{"formula": "As1 Ca2 I1", "sg": "R-3m", "xc": "r²SCAN+rVV10", "rigidity modulus [GPa]": 23, "elastic modulus (E) [GPa]": 57}
{"formula": "La1 Mg1 N4 Nb1 Zn1", "sg": "Cc", "xc": "HSE", "calculated minimum direct band gap [eV]": 3.06, "calculated band gap in the presence of spin-orbit coupling [eV]": 2.47}
{"formula": "Cs2 Te1", "sg": "Pnma", "case": "temperature: 600, bands: hse06, doping: 21", "xc": "Boltzmann transport at a constant relaxation time (r²SCAN's bands fitted to HSE06's, with spin-orbit coupling)", "(S²σ)_max for hole doping (CRTA, τ = 10 fs, T = 600 K) [μW/(cm K²)]": 7.9, "peak thermoelectric power factor (PF) for holes along the most favourable axis at 600 K with a constant relaxation time of 10 fs [μW/(cm K²)]": 15.1, "p-type PF_best/PF_worst at 600 K and the optimal doping for the best axis": 3.5}
{"formula": "La2 Os3 Ru1(10-11) surface", "sg": "R-3m", "xc": "r²SCAN+rVV10", "workfunction [eV]": 2.6}
{"formula": "Be2 Mg1 Pt2", "sg": "P4/mbm", "xc": "r²SCAN", "formation energy [eV per atom]": -0.8}
{"formula": "PdCrF6", "sg": "P-1", "xc": "Boltzmann equation in the hybrid HSE06", "remark": "without scattering by spins", "κL,max/κL,min (HSE06, 300 K)": 1.7, "κL along the lowest-κL direction (HSE06, 300 K) [W/(m K)]": 7.10, "average lattice thermal conductivity at 300 K from the Boltzmann transport equation (HSE06) [W/(m K)]": 9.38}
{"formula": "Cs1 Ir1 O6 Ta1(011) surface", "sg": "Imma", "xc": "r²SCAN", "remark": "may be polar", "surface energy γ [J/m^2]": 0.8}
{"formula": "LaNb3O8", "sg": "Amm2", "xc": "r²SCAN", "reflectivity difference ΔR between polarisations at λ = 633 nm [points]": 48, "imaginary part of the interband dielectric function averaged over 800–2500 nm": 1.2, "⟨σ_abs⟩/V over the 700–1350 nm band for a small sphere in H₂O [μm² per μm³]": 21.4, "⟨σ_abs⟩/V over the 400–700 nm band for a small sphere in H₂O [μm² per μm³]": 9.7}
{"formula": "Cs2 Hf1 Mo3 O12", "sg": "R32", "xc": "r²SCAN+U", "rigidity modulus [GPa]": 43.7, "elastic modulus (E) [GPa]": 110}
{"formula": "Br2 Cs2 F2 Sn1", "sg": "Pnma", "xc": "r²SCAN+rVV10", "total magnetic moment per atom [μ_B/atom]": 0.0}
{"formula": "Cl4 Na2 Sn1", "sg": "Fmm2", "xc": "r²SCAN+rVV10", "total magnetic moment per atom [μ_B/atom]": 0.0}
{"formula": "Hf1 Si1", "sg": "Cmcm", "xc": "r²SCAN", "crystal density [g/cm^3]": 10.17, "cohesive energy [eV per atom]": 6.37, "Fermi-level density of states [per eV per atom]": 0.219, "lab value": "Hf1 Si1 (FeB type, Pnma): density = 10.27 g/cm³"}
{"formula": "Mg1 N3 Nb2", "sg": "P6322", "xc": "r²SCAN", "crystal density [g/cm^3]": 6.77, "E_hull (compound itself excluded from the hull) [meV/atom]": -90, "cohesive energy [eV per atom]": 6.20, "Fermi-level density of states [per eV per atom]": 0.01}
{"formula": "Ba1 La2 O6 Ti1", "sg": "Pc", "xc": "r²SCAN", "rigidity modulus [GPa]": 50, "elastic modulus (E) [GPa]": 133}
{"formula": "As3 B4 Si1", "sg": "P-43m", "xc": "r²SCAN", "rigidity modulus [GPa]": 100, "elastic modulus (E) [GPa]": 243}
{"formula": "Nb2BC", "sg": "Cmcm", "case": "spin-orbit: if heavy", "xc": "r²SCAN with the coupling to phonons", "linear specific heat coefficient γel (r2SCAN, incl. any SOC correction) [mJ/(mol K²)]": 4.89}
{"formula": "ordered CdTe0.5Se0.5", "sg": "I-42d", "xc": "HSE", "calculated minimum direct band gap [eV]": 1.46}
{"formula": "Cu2 Ge1 O3", "sg": "Cmc21", "xc": "GGA-PBEsol", "cell volume per atom [A^3/atom]": 12}
{"formula": "half-Heusler LaPtBi", "xc": "HSE", "calculated energy gap [eV]": 0.0}
{"formula": "KSrNi2H6", "sg": "Fm-3m", "case": "(211) surface", "xc": "r²SCAN", "surface energy γ [J/m^2]": 0.7}
{"formula": "Mg1 N2 Ti1", "sg": "Pnma", "xc": "HSE", "formation energy [eV per atom]": -1.4}
{"formula": "ordered In0.2Ga0.8N", "sg": "I-4m2", "case": "temperature: 300", "xc": "Boltzmann equation in PET-MAD, on a structure that the potential relaxed and DFT didn't", "relative coherence contribution to the lattice thermal conductivity at 300 K (BTE, machine-learned potential) [%]": 0.00, "4-phonon scattering normalised by total scattering for heat-transporting modes at 300 K (phonon Boltzmann equation, MLFF) [%]": 5.0, "MFP below which phonons contribute 50% of κ_lat at 300 K (ML potential, BTE) [nm]": 158.3, "lattice thermal conductivity κa at 300 K (Boltzmann transport, ML potential) [W/(m K)]": 109.51, "κph,b (300 K, MLIP + BTE) [W/(m K)]": 109.51, "lattice thermal conductivity κL in the c direction at 300 K from the phonon BTE with a machine learning interatomic potential [W/(m K)]": 59.99, "lab value": "In0.2Ga0.8N (alloy, P63mc): thermal conductivity = 4.7 W/(m K) (film, doped, 125 nm, along c, 295 K, time-domain thermoreflectance)"}
{"formula": "Co1 O4 V1", "sg": "Cmcm", "xc": "r²SCAN+rVV10", "crystal density [g/cm^3]": 4.61, "E_hull (compound itself excluded from the hull) [meV/atom]": 18, "cohesive energy [eV per atom]": 5.54}
{"formula": "Li1 O2 Ta1", "sg": "P63/mmc", "case": "temperature: 300", "xc": "Boltzmann equation in the hybrid HSE06", "average lattice thermal conductivity at 300 K (HSE06) [W/(m K)]": 23.2, "average phonon linewidth as a percentage of frequency at 300 K from a BTE calculation at the HSE06 level [%]": 2.10, "proportion of lattice thermal conductivity due to interband phonon tunnelling at 300 K (Boltzmann transport, HSE06) [%]": 0.52}
{"formula": "Sr3PbHf4Ge4O20", "sg": "C2", "xc": "HSE", "largest eigenvalue of the HSE06 κl tensor at 300 K [W/(m K)]": 1.73}
{"formula": "Ge1 S1 Se1", "sg": "P21/c", "case": "pair: S Se", "xc": "PET-MAD, in a cluster expansion on structures that the potential relaxed and DFT didn't", "antisite fraction at 1000 K from an MLIP-based cluster expansion [%]": 50, "ordering energy ΔE_ord (CE trained on ML potential energies) [meV/atom]": -2}
{"formula": "Br2 In1 Na1", "sg": "I41/amd", "xc": "HSE06+D3", "total magnetic moment per atom [μ_B/atom]": 0.0}
{"formula": "BeCo2O4", "sg": "P63mc", "xc": "r²SCAN+U+rVV10", "calculated minimum direct band gap [eV]": 2.57}
{"formula": "Y2ZrN2F2", "sg": "R-3m", "xc": "r²SCAN+D4", "calculated energy gap [eV]": 0.0}
{"formula": "Cu2 Li1 Pd2", "sg": "Amm2", "xc": "r²SCAN", "crystal density [g/cm^3]": 9.00, "E_hull (compound itself excluded from the hull) [meV/atom]": 16, "cohesive energy [eV per atom]": 3.74, "Fermi-level density of states [per eV per atom]": 0.24}
{"formula": "Hf2 Mg1 N4 Zr1", "sg": "P4/mmm", "xc": "r²SCAN, for the best-conducting or the mean polarisation", "lowest plasmon excitation energy (polarization-averaged or polarized along the best-conducting direction) [eV]": 2.66}
{"formula": "Bi1 O6 Ra2 Y1", "sg": "Fm-3m", "xc": "r²SCAN", "crystal density [g/cm^3]": 8.58, "E_hull (compound itself excluded from the hull) [meV/atom]": -120, "cohesive energy [eV per atom]": 5.25}